Calculated properties

orthorhombic Os<sub>3</sub>Nb<sub>3</sub>TaTi (Pmma)
functional: r²SCAN
cell volume per atom: 16.0 Å^3/atom

GdAl2 (P63/mmc)
functional: GGA-PBE
cell volume per atom: 20.7 Å^3/atom

elpasolite Rb2KScF6 (Fm-3m)
functional: r2SCAN+rVV10
cell volume per atom: 18.0 Å^3/atom
measured: volume = 18.34 Å³/atom (300 K, diffraction)

Mg2SiSe4 (Pna21)
functional: r²SCAN
cell volume per atom: 26.3 Å^3/atom

tetragonal MgLa<sub>2</sub>Ge<sub>2</sub> (P4/mbm)
functional: GGA-PBE
cell volume per atom: 26.2 Å^3/atom

Ta11W3Pt2Se2 (P4mm)
functional: r2SCAN+rVV10
cell volume per atom: 17.5 Å^3/atom

tetragonal CrNa<sub>2</sub>KF<sub>6</sub> (P4mm)
functional: r2SCAN+U
cell volume per atom: 13.8 Å^3/atom

KBaMg3P3 (P4/nmm)
functional: LAK
cell volume per atom: 24.4 Å^3/atom

tetragonal MnK<sub>2</sub>PF (P4/nmm)
functional: r²SCAN
cell volume per atom: 22.0 Å^3/atom

orthorhombic Cs<sub>5</sub>S<sub>2</sub>Cl (P2<sub>1</sub>2<sub>1</sub>2<sub>1</sub>)
functional: r²SCAN
cell volume per atom: 41.6 Å^3/atom

corundum-type Ti2O3 (R-3c)
functional: GGA-PBE
cell volume per atom: 10.5 Å^3/atom
measured: volume = 10.53 Å³/atom (diffraction)

CsLiLu2O4 (R-3m)
functional: HSE
cell volume per atom: 14.6 Å^3/atom

cubic Cu2Se (Fm-3m)
functional: r²SCAN
cell volume per atom: 16.1 Å^3/atom
measured: Cu2Se (F-43m): volume = 16.60 Å³/atom (diffraction)

orthorhombic SnSr<sub>2</sub>Te<sub>3</sub> (Imm2)
functional: r2SCAN+rVV10
cell volume per atom: 35.8 Å^3/atom

cubic disodium tungstate
functional: r2SCANh
cell volume per atom: 13.3 Å^3/atom
measured: volume = 13.59 Å³/atom (298 K, diffraction)

orthorhombic MnThB<sub>4</sub> (Cmmm)
functional: r²SCAN
cell volume per atom: 10.8 Å^3/atom

orthorhombic Co<sub>2</sub>Cs<sub>5</sub>O<sub>7</sub> (Cmce)
functional: r2SCAN+U
cell volume per atom: 23.7 Å^3/atom

orthorhombic YBC (Cmcm)
functional: rev-vdW-DF2
cell volume per atom: 12.8 Å^3/atom

triclinic WAsOF<sub>7</sub> (P1)
functional: r2SCAN+D4
cell volume per atom: 14.9 Å^3/atom

hexagonal LiNaTe (P6<sub>3</sub>/mmc), no spin
functional: r²SCAN
cell volume per atom: 24.9 Å^3/atom
measured: LiNaTe (Pnma): volume = 25.07 Å³/atom (diffraction)

Li2AuF6 (P42/mnm)
functional: r²SCAN
cell volume per atom: 11.6 Å^3/atom

hexagonal SnNaSb (P6<sub>3</sub>mc)
functional: r²SCAN
cell volume per atom: 31.8 Å^3/atom

tetragonal TcRuRhO<sub>6</sub> (P4<sub>2</sub>nm)
functional: r²SCAN
cell volume per atom: 10.6 Å^3/atom

tetragonal Os<sub>4</sub>EuSi<sub>2</sub>P<sub>2</sub> (I4/mmm)
functional: r²SCAN
cell volume per atom: 14.8 Å^3/atom

orthorhombic magnesium germanium nitride (Pna2<sub>1</sub>)
functional: GGA-PBE
cell volume per atom: 12.1 Å^3/atom

tetragonal zinc tetracyanoplatinate (ZnPt(CN)<sub>4</sub>) (P4<sub>2</sub>/mcm)
functional: r²SCAN
cell volume per atom: 19.3 Å^3/atom

cubic OsSr<sub>2</sub>H<sub>6</sub> (Fm-3m)
functional: GGA-PBE
cell volume per atom: 12.4 Å^3/atom

mu-Co<sub>6</sub>Nb<sub>7</sub>
functional: GGA-PBE
cell volume per atom: 14.3 Å^3/atom

Cs2KAgCl6 (Fm-3m)
functional: r2SCAN+rVV10
cell volume per atom: 31.2 Å^3/atom

rhombohedral tin hypothiodiphosphate (Sn<sub>2</sub>P<sub>2</sub>S<sub>6</sub>) (R-3)
functional: rev-vdW-DF2
cell volume per atom: 24.8 Å^3/atom
measured: Sn2P2S6 (P21/c): volume = 22.66 Å³/atom (diffraction)

trigonal cerium sesquioxide (Ce<sub>2</sub>O<sub>3</sub>) (P-3m1)
functional: r2SCAN+U
cell volume per atom: 15.9 Å^3/atom
measured: Ce2O3 (P321): volume = 15.80 Å³/atom (diffraction)

rhombohedral FeLi<sub>2</sub>CsF<sub>6</sub> (R-3m)
functional: r2SCAN+U
cell volume per atom: 14.4 Å^3/atom